DFT results

[DFT (r2SCAN)] Sc4In2AsTe (Cmmm, orthorhombic): lowest optical-branch frequency at the BZ center (negative for an imaginary mode) = 67.29 cm⁻¹
[DFT (r2SCAN)] B19′ NiTi: lowest optical-branch frequency at the BZ center (negative for an imaginary mode) = 154.9 cm⁻¹
[vdW-DF-cx] Cs2LiAlCl6 (Fm-3m, cubic), (111) plane strained biaxially by +1.5%: lowest optical-branch frequency at the BZ center (negative for an imaginary mode) = 61.09 cm⁻¹
[N12] BeCdO2 (Pmn2_1, orthorhombic): lowest optical-branch frequency at the BZ center (negative for an imaginary mode) = 77.77 cm⁻¹, average ε∞ = 4.710, orientationally averaged refractive index in the long-wavelength limit = 2.170
[hybrid DFT (HSE06)] ordered MoGe0.5Si1.5 (Amm2, orthorhombic): lowest optical-branch frequency at the BZ center (negative for an imaginary mode) = 187.9 cm⁻¹
[DFT (r2SCAN)] V8Au (I4/mmm, tetragonal), (001) plane strained biaxially by +1%: lowest optical-branch frequency at the BZ center (negative for an imaginary mode) = 111.7 cm⁻¹
[DFT (r2SCAN)] cubic Si3N4, uniaxial [001] strain of +1.6%: lowest optical-branch frequency at the BZ center (negative for an imaginary mode) = 309.6 cm⁻¹, average lattice thermal conductivity at 300 K = 107.4 W/mK, lattice thermal conductivity κ⊥ (normal to c) at 300 K = 109.0 W/mK, lattice thermal conductivity κL along c at 300 K = 104.0 W/mK, average lattice thermal conductivity of the isotopically pure crystal at 300 K = 110.3 W/mK [expt.: unstrained Si3N4 (P63/m): thermal conductivity = 69 W/(m K) (in the basal plane, 300 K), thermal conductivity = 180 W/(m K) (along c, 300 K); unstrained Si3N4 (phase not stated): thermal conductivity = 20 W/(m K) (293 K)]
[PET-OMAD-S (machine-learned potential)] K2YTlI6 (R3, rhombohedral): lowest optical-branch frequency at the BZ center (negative for an imaginary mode) = 26.11 cm⁻¹
[rVV10] WSn3S3Se5 (P3m1): lowest optical-branch frequency at the BZ center (negative for an imaginary mode) = 15.63 cm⁻¹
[hybrid DFT (HSE06)] MgTiGa2 (P4/mmm, tetragonal), +1.6% [001] uniaxial strain, lateral dimensions fixed: lowest optical-branch frequency at the BZ center (negative for an imaginary mode) = 149.6 cm⁻¹
[PET-OMAD-S (machine-learned potential)] BaCu2As2 (P4/nmm, tetragonal): lowest optical-branch frequency at the BZ center (negative for an imaginary mode) = 29.07 cm⁻¹
[PET-OMat-S (machine-learned potential)] MgPb2SnS4 (C2/m, monoclinic): lowest optical-branch frequency at the BZ center (negative for an imaginary mode) = 47.59 cm⁻¹
[r2SCAN+D3(BJ)] 2H-NbS2, shear strain of +4.5% between the [1-100] and [0001] directions: lowest optical-branch frequency at the BZ center (negative for an imaginary mode) = 28.29 cm⁻¹
[hybrid DFT (HSE06)] Ta2Mn3Si (R-3m, rhombohedral) (remark: doubtful): lowest optical-branch frequency at the BZ center (negative for an imaginary mode) = 79.70 cm⁻¹
[DFT (r2SCAN)] CGe5Si2 (Pmm2): lowest optical-branch frequency at the BZ center (negative for an imaginary mode) = 79.84 cm⁻¹
[DFT (r2SCAN)] chalcostibite CuSbS2 (Pnma, orthorhombic), (001) plane strained biaxially by -0.8%: lowest optical-branch frequency at the BZ center (negative for an imaginary mode) = 35.02 cm⁻¹
[DFT (r2SCAN)] CdPd2Cu (Fm-3m, cubic), lattice fixed to that of ZnPd2Cu: lowest optical-branch frequency at the BZ center (negative for an imaginary mode) = 184.2 cm⁻¹
[hybrid DFT (HSE06)] corundum-type In2S3, at a pressure of 4 GPa: lowest optical-branch frequency at the BZ center (negative for an imaginary mode) = 65.87 cm⁻¹
[DFT (PBEsol)] KNa2Au3P2 (R-3m, rhombohedral), shear strain of +4.5% between the [1-100] and [0001] directions: lowest optical-branch frequency at the BZ center (negative for an imaginary mode) = 34.94 cm⁻¹
[PET-OMAD-S (machine-learned potential)] InGa2NAs2 (Imm2): lowest optical-branch frequency at the BZ center (negative for an imaginary mode) = 54.59 cm⁻¹
[DFT-LDA] P2Te5 (C2/m, monoclinic), lattice fixed to that of As2Te5: lowest optical-branch frequency at the BZ center (negative for an imaginary mode) = 39.21 cm⁻¹
[PET-OMAD-S (machine-learned potential)] InSb3P2As2 (Cm), on the lattice of InGa3P2As2: lowest optical-branch frequency at the BZ center (negative for an imaginary mode) = 34.82 cm⁻¹
[PET-OMAD-S (machine-learned potential)] LiHfRhSn (F-43m): lowest optical-branch frequency at the BZ center (negative for an imaginary mode) = 147.2 cm⁻¹, average lattice thermal conductivity at 300 K = 11.00 W/mK, average lattice thermal conductivity of the isotopically pure crystal at 300 K = 11.38 W/mK
[DFT (PBEsol)] HfCrN (P4/nmm, tetragonal): lowest optical-branch frequency at the BZ center (negative for an imaginary mode) = 109.5 cm⁻¹